Simulation summary

Calculations on Li3Ag in Fm-3m (+0.8% biaxial strain in the (001) plane) with GGA-PBEsol yield a minimum optical phonon frequency ω_min at the Γ point (imaginary modes negative) of 171.3 cm-1. With SevenNet-0 (machine-learned potential), we obtain for ThVB4 in Cmmm a G_H of 81.63 GPa, a Young's modulus E in the Hill approximation of 218.4 GPa, a Voigt-Reuss-Hill Poisson ratio ν_VRH of 0.338, a polycrystalline longitudinal sound velocity of 6.355 km/s, an aggregate shear-wave velocity V_S of 3.145 km/s and a Debye temperature (elastic) of 473.5 K. Calculations on NbSnS3Se in P3m1 with PBE+D3(BJ) yield a ρ of 5.018 g/cm³, a mean nearest-neighbour (NN) spacing of 2.546 Å, a lattice parameter a of 3.541 Å, a unit cell dimension c of 11.79 Å and an average nearest-neighbor distance at the 6-coordinate Nb site of 2.510 Å. With GGA-PBE, we obtain for Ge2Bi2Te5 in Cm (remark: doubtful: the gap is so narrow that the bands may be inverted) a directionally averaged hole effective mass (harmonic mean) of 0.288 m0. Calculations on Re4S5SeTe2 in P3m1 (at 2 GPa) with PBE+D3(BJ) yield a cell volume per atom of 18.1 Å^3/atom. Calculations on Ni3Fe in Fm-3m with r²SCAN yield a cell volume per atom of 10.9 Å^3/atom. In the lab, Ni3Fe (Pm-3m) shows a volume of 11.14 Å³/atom (diffraction). Calculations on ZrHfH2 in Pmm2 with TPSS yield an electronic DOS in a window of about ±0.4 eV centered on the Fermi energy of 0.500 states/eV per atom. With PET-OMat-S (machine-learned potential), we obtain for InGaPAs in R3m (+0.5% biaxial strain in the (0001) plane) a minimum optical phonon frequency ω_min at the Γ point (imaginary modes negative) of 52.54 cm-1. Calculations on InBP2 in R3m (-3% biaxial strain in the (10-10) plane) with GGA-PBE yield an electronic DOS in a window of about ±0.2 eV centered on the Fermi energy of 0.085 states/eV per atom, an energy relative to the unstrained structure of 19.49 meV per atom and a mean in-plane stress (negative in compression) of -5.608 GPa. With PET-MAD-S 1.6 (machine-learned potential), we obtain for WC in P6_3mc a cell volume per atom of 12.5 Å^3/atom. As measured, WC (P-6m2) has a volume of 10.38 Å³/atom (300 K, diffraction). With MACE-MPA-0 (machine-learned potential), we obtain for Mn3Fe3Sn2 in P-6m2 a bulk elastic modulus of 73 GPa. Calculations on ZrMoN2 in P-6m2 with GGA-PBE yield an electronic DOS in a window of about ±0.2 eV centered on the Fermi energy of 0.525 states/eV per atom and an average Fermi velocity of 2.468 10⁵ m/s. Calculations on an isolated sheet of WS2 with GGA-PBEsol yield a mean nearest-neighbour (NN) spacing of 2.407 Å, a thickness between the outermost atoms of 3.480 Å, a lattice parameter a of 3.151 Å, a b-axis length of 5.661 Å and an average nearest-neighbor distance at the 3-coordinate S site of 2.432 Å. Calculations on Rb5KCo2O5 in Cm with PBE+U yield an E_f of -1.37 eV/atom. Calculations on cubic SrHfO3 in Pm-3m with PBE0@PBE yield a calculated electronic band gap of 6.22 eV. Experimentally, SrHfO3 (Pm-3m) has a band gap of 6.1 eV (cubic perovskite). With PET-OMat-S (machine-learned potential), we obtain for Ru2FePb in Fm-3m a bulk elastic modulus of 189 GPa. With MACE-MPA-0 (machine-learned potential), we obtain for Li2CrSe2 in P-4m2 an E_f of -0.79 eV/atom. With GGA-PBEsol, we obtain for Ni2ZnPb in Fm-3m an E_f of 0.07 eV/atom. Calculations on ScCu2GaO4 in P-3m1 with LDA yield a calculated minimum direct band gap of 1.550 eV. Calculations on WSSe in P-3m1 with GFN1-xTB (tight binding) yield a cell volume per atom of 17.9 Å^3/atom. With GGA-PBE, we obtain for δ-ZrH2 in Fm-3m an electronic DOS in a window of about ±0.2 eV centered on the Fermi energy of 0.467 states/eV per atom and an average Fermi velocity of 2.565 10⁵ m/s. Calculations on a sheet of AgGaSeTe with rSCAN yield an electronic DOS in a window of about ±0.2 eV centered on the Fermi energy of 0.628 states/eV per atom. With LDA, we obtain for SrBiFeMnO6 in R3 (-3% uniaxial strain along [0001]) a largest single-site spin moment (m_max) of 3.763 μ_B. Calculations on MoFeCdAl9 in P-6m2 with GGA-PBE yield a cell volume per atom of 16.6 Å^3/atom.